Simulation summary

GGA-PBEsol run on Mn3TeO6 (space group R-3), +0.5% uniaxial strain along [11-20] finished: maximum site-projected spin moment = 4.431 μB, strain energy per atom = 0.093 meV/atom, applied uniaxial stress (σ > 0 for tension) = 0.577 GPa
PBE+U run on MoO8RhV2 (space group C2/m, no. 12) finished: maximum site-projected spin moment = 1.670 μB
MS2 run on CrGeTe3, sheet finished: maximum site-projected spin moment = 2.753 μB
RPBE+U run on Na2NiO4Ti (space group P2/m, no. 10), under biaxial strain of -0.75% in the (100) plane finished: maximum site-projected spin moment = 1.794 μB
GGA-PBE run on Fe2Nb2Sn5V2 (space group Ibam, no. 72) finished: maximum site-projected spin moment = 2.350 μB
HSE03 run on cubic perovskite MnO3Sr (remark: not the ground state) finished: maximum site-projected spin moment = 2.761 μB; vs measured: ordered moment 2.6 μB (for Mn, 77 K, neutron diffraction)
RPBE+U run on ClCrO, sheet, isotropic in-plane strain of +0.8% finished: maximum site-projected spin moment = 3.025 μB, strain energy per atom = 1.125 meV/atom, average in-plane stress (tensile positive) = 1.224 N/m
GGA-PBE run on Cr3Si5SnZr3 (space group Immm, no. 71) finished: maximum site-projected spin moment = 0.000 μB
GGA-PBE run on Nb2O8TaV (space group P2/m, no. 10) finished: maximum site-projected spin moment = 0.164 μB
r²SCAN run on Ba2ScFeO5 (space group Imma) finished: maximum site-projected spin moment = 3.820 μB
r²SCAN run on Pb2FeTaO6 (space group Fm-3m), at 4 GPa finished: maximum site-projected spin moment = 4.143 μB; vs measured: Pb2FeTaO6 (alloy, R3m) at ambient pressure: ordered moment 3.08 μB (for Fe, 10 K, neutron powder diffraction)
PBE+U run on HfMn2O6Ti (space group R3, no. 146) finished: maximum site-projected spin moment = 4.620 μB
PBE+D3(BJ) run on NiPS3 (space group C2/m), +0.5% uniaxial strain along [100] finished: maximum site-projected spin moment = 1.081 μB, strain energy per atom = 0.164 meV/atom, applied uniaxial stress (σ > 0 for tension) = 0.688 GPa; vs measured: unstrained NiPS3 (monoclinic layered honeycomb, C2/m): ordered moment 1.05 μB (for Ni, quoted from earlier experiment)
DFT-LDA run on CsCl-type CoHf (remark: not the ground state; doubtful) finished: maximum site-projected spin moment = 0.001 μB
SCAN run on NdRh2As2 (space group P4/nmm) finished: maximum site-projected spin moment = 2.793 μB
PBE+U run on YCo2NiO6 (space group Cmcm) finished: maximum site-projected spin moment = 2.720 μB
GGA-PBE run on CuO7Zn6 (space group Imm2, no. 44) finished: maximum site-projected spin moment = 0.553 μB
GGA-PBE run on MgO3Ru (space group R-3, no. 148) (remark: doubtful) finished: maximum site-projected spin moment = 1.514 μB
GGA-PBE run on calcite-type CCoO3, at the lattice parameters of MnCO3 finished: maximum site-projected spin moment = 2.541 μB
r²SCAN run on Ca2CoO7Sn2 (space group P-42_1m, no. 113) finished: maximum site-projected spin moment = 2.630 μB
GGA-PBE run on FeKS2 (space group C2, no. 5), at the lattice parameters of KFeSe2 finished: maximum site-projected spin moment = 2.760 μB; vs measured: unstrained FeKS2 (C2/c): ordered moment 2.43 μB (for Fe, moment 13 deg from chain axis)
PBE+U run on Fe6HgO8 (space group Fm-3m) finished: maximum site-projected spin moment = 3.620 μB
SCAN run on Cl3Fe (space group Pm-3m, no. 221), at 8 gigapascals finished: maximum site-projected spin moment = 3.690 μB; vs measured: Cl3Fe (R-3) at ambient pressure: ordered moment 4.3 μB (for Fe, 4.2 K, neutron diffraction)
PBE+U run on K4CoNi3F12 (space group Im-3m) finished: maximum site-projected spin moment = 2.780 μB
GGA-PBEsol run on O8Ti3V (space group C2/m, no. 12) finished: maximum site-projected spin moment = 0.825 μB
GGA-PBE run on MnSe (space group F-43m, no. 216), ferromagnetic (111) planes stacked antiferromagnetically finished: maximum site-projected spin moment = 3.753 μB
GGA-PBEsol run on Cr4FeMgO8 (space group Imm2, no. 44), +1.5% [100] uniaxial strain finished: maximum site-projected spin moment = 3.140 μB
r²SCAN run on Cr3LiO12V4 (space group P1, no. 1) finished: maximum site-projected spin moment = 3.040 μB
PBE+U run on CrKLaO3 (space group C2, no. 5) finished: maximum site-projected spin moment = 3.364 μB
r²SCAN run on spinel ZnFe2O4 (space group Fd-3m), spins ferromagnetic (remark: doubtful) finished: maximum site-projected spin moment = 4.137 μB; vs measured: ZnFe2O4 (spinel, Fd-3m): ordered moment 4 μB (for Fe, extrapolated to 0 K)
LAK run on Bi2FeLaO6 (space group R3, no. 146) finished: maximum site-projected spin moment = 4.122 μB
PBEsol+U run on CoCrS2Cl2, sheet finished: maximum site-projected spin moment = 3.092 μB